compound, symmetry, case, experimental value, method, remark, result
Ca6SO2Br6, "P-31m, #162", -, -, SevenNet-l3i5+D3(BJ) (machine-learned potential), -, compression modulus 21 GPa
Ba2SnAs2, Immm, -, -, r2SCAN, -, atomic volume 30.9 Å^3/atom
Ti-Rh-Pt-Cu compound TiRhPtCu, "Pmmm, #47", -, -, r2SCAN, -, atomic volume 13.8 Å^3/atom
copper niobium oxide CuNbO3, "C2/m, #12", "uniaxially strained by +4.5% along [100], zero transverse strain", "unstrained CuNbO3 (C2/m): smallest direct gap = 2.09 eV (powder, diffuse reflectance)", DD-r²SCANH, -, computed min. direct gap 2.568 eV
magnesium scandium hafnium oxide MgSc2HfO6, "P-6m2, #187", -, -, SevenNet-l3i5 (machine-learned potential), -, elastic stiffness coefficient c44 61.69 GPa; isotropic Poisson ratio (VRH) 0.419
Sc2B3N5, "I-4m2, #119", -, -, MACE-MPA-0 (machine-learned potential), without LO-TO splitting, highest optical phonon frequency at Γ 1025 cm^-1
NbW2S3Te3, "Cm, #8", "(100) biaxial strain, ε = +1.2%", -, r²SCAN+D3(BJ), -, computed energy band gap 0.00 eV
Sn8Ge7Si, "P3m1, #156", "(11-20) biaxial strain, ε = +1%", -, r2SCAN, -, atomic volume 29.1 Å^3/atom
BaCaCdSb2, Cmc21, +1% uniaxial strain along [100], -, M11, -, computed energy band gap 5.23 eV
B2PN, Cmm2, Pmm2 order with 67% unlike pairs, -, r²SCAN+rVV10, -, atomic volume 12.9 Å^3/atom
Nb-Co-Ni-Cu compound Nb4Co3Ni3Cu2, "Pm, #6", "+1.6% biaxial strain in (001), no Poisson relaxation", -, HSE06, doubtful: this method may have relaxed the cell to another structure than the given one, N(E) within ~0.4 eV of E_F 0.794 states/eV per atom
Cs3AgH4, Imm2, -, -, HLE16, -, computed min. direct gap 3.412 eV
Cs3SO4Br, "P-43m, #215", -, -, r²SCAN+rVV10, doubtful, hole effective mass m_h* harmonically averaged over directions 6.750 mₑ
Sr8AuN4, R-3m, -, -, r2SCAN, -, formation energy -0.74 eV/atom
magnesium mercury zinc telluride MgHgZn2Te4, "Fmm2, #42", -, -, PBEsol, -, atomic volume 30.8 Å^3/atom
In2S2Te, "Immm, #71", -, -, WC, -, atomic volume 27.5 Å^3/atom